Calculated properties

formula & space group & method & volume [Å³/atom] & experiment \\
\hline
YCuS2 & P3m1 & PET-OMAD-S (machine-learned potential) & 19.4 & YCuS2 (Pnma): volume = 21.06 Å³/atom (diffraction) \\